Simulation summary

SevenNet-0 (machine-learned potential) run on LaCdGa (P-6m2) (remark: without LO-TO splitting) finished: maximum zone-center phonon frequency (no LO-TO splitting) = 133 cm-1
DFT-PBEsol run on AlGa2N3 (Imm2), +1% biaxial strain in the (001) plane (remark: without LO-TO splitting) finished: maximum zone-center phonon frequency (no LO-TO splitting) = 687 cm-1
DFT-PBEsol run on L10 PdZn, +0.8% uniaxial strain along [001] (remark: without LO-TO splitting) finished: maximum zone-center phonon frequency (no LO-TO splitting) = 215 cm-1
DFT (LDA) run on CeOSe (F-43m) (remark: without LO-TO splitting) finished: maximum zone-center phonon frequency (no LO-TO splitting) = 235 cm-1
DFT (r2SCAN) run on δ-WN (P-6m2) (remark: without LO-TO splitting) finished: maximum zone-center phonon frequency (no LO-TO splitting) = 480 cm-1
MACE-MPA-0 (machine-learned potential) run on InSn (P63/mmc), +1% biaxial strain in the (11-20) plane, other dimensions held (remark: without LO-TO splitting) finished: maximum zone-center phonon frequency (no LO-TO splitting) = 112 cm-1
SevenNet-l3i5 (machine-learned potential) run on Ca2Zr2SSe5 (Amm2) (remark: without LO-TO splitting) finished: maximum zone-center phonon frequency (no LO-TO splitting) = 360 cm-1
DFT-PBEsol run on ordered Hf0.5Ti0.5O2 (I-4m2), +3% uniaxial strain along [001] (remark: without LO-TO splitting) finished: maximum zone-center phonon frequency (no LO-TO splitting) = 691 cm-1
DFT-PBEsol run on NaSbTe2 (R-3m), +3.6% uniaxial strain along [0001], other dimensions held (remark: without LO-TO splitting) finished: maximum zone-center phonon frequency (no LO-TO splitting) = 163 cm-1
rev-vdW-DF2 run on SnGeO2 (P4/nmm), -1.5% biaxial strain in the (001) plane (remark: without LO-TO splitting) finished: maximum zone-center phonon frequency (no LO-TO splitting) = 538 cm-1
DFT-PBEsol run on PdFe2 (P-3m1) (remark: without LO-TO splitting) finished: maximum zone-center phonon frequency (no LO-TO splitting) = 293 cm-1
PET-MAD-S 1.6 (machine-learned potential) run on fluorite-type LaH2 (Fm-3m) (remark: without LO-TO splitting) finished: maximum zone-center phonon frequency (no LO-TO splitting) = 932 cm-1
DFT-PBE run on fct FePt, -1.6% biaxial strain in the (001) plane (remark: without LO-TO splitting) finished: maximum zone-center phonon frequency (no LO-TO splitting) = 230 cm-1
PET-OMAD-S (machine-learned potential) run on D022 TaAl3 (I4/mmm) (remark: without LO-TO splitting) finished: maximum zone-center phonon frequency (no LO-TO splitting) = 340 cm-1
DFT (LDA) run on 2H-SiC, -1.5% uniaxial strain along [11-20] (remark: without LO-TO splitting) finished: maximum zone-center phonon frequency (no LO-TO splitting) = 853 cm-1 [measured: unstrained SiC (3-layer polytype, F-43m): highest zone-centre phonon = 795 cm⁻¹ (Raman)]
DFT (r2SCAN) run on MgCd5Se6 (P3m1) (remark: without LO-TO splitting) finished: maximum zone-center phonon frequency (no LO-TO splitting) = 298 cm-1